Computed values

Formula & Space group & System & Method & Remark & Result & experiment \\
\hline
YAu2Al & Fm-3m & on the lattice of YAu2In & HSE06 & - & calculated VBM–CBM gap 0.0 eV & - \\
SrCu$_2$O$_2$ & I4$_1$/amd, tetragonal & uniaxial strain ∥ [001]: +2%, transverse dimensions constant & HSE06 & - & calculated VBM–CBM gap 3.2 eV & unstrained SrCu2O2 (tetragonal, I41/amd): band gap 3.3 eV (direct) \\
Cs$_4$NaLi$_3$Se$_4$ & I-42m, tetragonal & - & HSE06 & - & calculated VBM–CBM gap 3.3 eV & - \\
Cd3ZnSe3Te & Pm & - & PET-OMat-S (machine-learned potential) & - & formation energy from the elements -0.6 eV atom⁻¹ & - \\
ordered Sn$_{0.125}$Ge$_{0.75}$Si$_{0.125}$ & P3m1, trigonal & at p = 1 GPa & PET-MAD-S 1.6 (machine-learned potential) & - & lowest optical phonon frequency at Γ (imaginary shown as negative) 42.15 cm⁻¹ & - \\
CuNbO3 & C2/m & +2.4% biaxial strain in the (001) plane, other dimensions held & rev-vdW-DF2 & - & calculated minimum direct band gap 0.999 eV & unstrained CuNbO3 (C2/m): smallest direct gap 2.09 eV (powder, diffuse reflectance) \\
Mg$_2$Cd$_3$SSe$_4$ & R3m, rhombohedral & biaxial ε$_∥$ = -0.75%, (0001) plane & r2SCAN0 & - & calculated VBM–CBM gap 3.0 eV & - \\
ScO$_2$ & C2/m, monoclinic & uniaxial strain ∥ [100]: +3%, transverse dimensions constant & optB88-vdW & - & calculated VBM–CBM gap 3.2 eV & - \\
Cd$_2$Mg$_3$ZnTe$_6$ & P1, triclinic & - & r²SCAN & - & effective mass of electrons 0.16 m_0 & - \\
FeGa$_2$Te$_4$ & P-42m, tetragonal & uniaxial strain ∥ [001]: -3.6%, transverse dimensions constant & PBEsol & not the ground state & lowest optical phonon frequency at Γ (imaginary shown as negative) 49.32 cm⁻¹ & - \\
Ba$_3$Ca$_2$SnS$_6$ & C2, monoclinic & lattice fixed to that of Ba$_3$Pb$_2$SnS$_6$ & r²SCAN & - & average nearest-neighbour interatomic distance 2.927 angstrom; mean Ca-site bond distance (CN = 6) 3.004 angstrom & - \\
RuCo$_5$ & Cmmm, orthorhombic & - & r²SCAN & - & D(E) averaged from about 0.2 eV below to about 0.2 eV above E$_F$ 0.690 states/eV per atom; DOS spin polarization near E$_F$ -50.98 %; maximum site-projected spin moment 2.011 μ_B & - \\
ordered Cs$_{1.5}$Rb$_{0.5}$S & P-4m2, tetragonal & at p = 0.5 GPa & PBE0 & - & calculated minimum direct band gap 3.610 eV & - \\
Sc2PdZn & P4/mmm & - & HSEsol & - & atomic volume 18 Å3/atom & - \\
ordered Ba$_{0.8}$Sr$_{0.2}$O & I4/m, tetragonal & applied [110]–[001] shear of +3.38% & HSE06 & - & calculated minimum direct band gap 3.486 eV & - \\
CsInTe2 & I-4m2 & - & PET-OMat-S (machine-learned potential) & - & C$_{44}$ 10.22 GPa; ν$_{VRH}$ 0.256; longitudinal sound speed in the polycrystalline material 2.602 km/s; S-wave velocity of the polycrystalline material 1.490 km/s; Debye temperature from elastic constants 141.8 K & - \\
Cu$_2$Ga$_2$Se$_3$S & C2, monoclinic & at p = 4 GPa & SevenNet-l3i5 (machine-learned potential) & without LO-TO splitting & top zone-centre optical mode 326 cm⁻¹ & - \\
Ga$_2$Al$_2$Sb$_3$As & Pmm2, orthorhombic & - & PBEsol & without LO-TO splitting & top zone-centre optical mode 341 cm⁻¹ & - \\
Rh2ZnB2 & I4/mmm & - & HSE06 & - & calculated VBM–CBM gap 0.0 eV & - \\
MnCo2AuN & P4/mmm & - & PET-OMat-S (machine-learned potential) & without LO-TO splitting & top zone-centre optical mode 518 cm⁻¹ & - \\
PdGa$_2$F$_6$ & Fm-3m, cubic & - & r²SCAN & - & lowest optical phonon frequency at Γ (imaginary shown as negative) -44.57 cm⁻¹; direction-averaged optical dielectric constant 3.314; direction-averaged n(0) 1.821; birefringence (n$_e$ − n$_o$) 0.000 & - \\
Cs$_4$BiAsSb$_4$ & Fmm2, orthorhombic & - & r²SCAN & - & calculated minimum direct band gap 0.576 eV & - \\
B$_3$As$_2$Sb & I-4m2, tetragonal & biaxial ε$_∥$ = +2%, (001) plane & r²SCAN & - & atomic volume 16 Å3/atom & - \\
MoBr3 & R-3c & - & PBEsol & not the ground state; doubtful: two programs disagree under PBEsol & formation energy from the elements -0.5 eV atom⁻¹ & MoBr3 (phase not stated): formation enthalpy -284 kJ/mol (298 K) \\
antiperovskite Ca$_3$SnO & - & biaxial ε$_∥$ = +1.5%, (110) plane & optPBE-vdW & - & atomic volume 23 Å3/atom & unstrained Ca3SnO (Pm-3m): volume 22.59 Å³/atom (diffraction) \\
Cu2InGaSe4 & I-42m & - & PBEsol & - & lowest optical phonon frequency at Γ (imaginary shown as negative) 54.59 cm⁻¹ & - \\
KAuC2 & P4/mmm & - & r²SCAN & - & atomic volume 23 Å3/atom & - \\
Ta3B2 & P4/mbm & - & PBEsol & - & lattice parameter along the a axis 6.159 angstrom; length of lattice vector c 3.269 angstrom; D$_{calc}$ 15.12 g/cm³; average nearest-neighbour interatomic distance 2.233 angstrom & a = 6.176, c = 3.284 Å (U3Si2 type), density 15.01 g/cm³ (D5a, tetragonal) \\
Si$_3$Se$_4$ & Pbam, orthorhombic & -0.8% strain applied along the [010] axis & PBEsol & without LO-TO splitting & top zone-centre optical mode 385 cm⁻¹ & - \\
ordered Ga$_{0.5}$Al$_{0.5}$S & P-6m2, hexagonal & - & rVV10 & - & B$_0$ 36 GPa & - \\
In4S4TeSe & Imm2 & - & r²SCAN & doubtful & direction-averaged hole mass m$_h$ (harmonic mean) 3.022 m_0 & - \\
CaHOBr & P6$_3$mc, hexagonal & lattice fixed to that of SrHOBr & PBEsol & - & calculated VBM–CBM gap 4.0 eV & - \\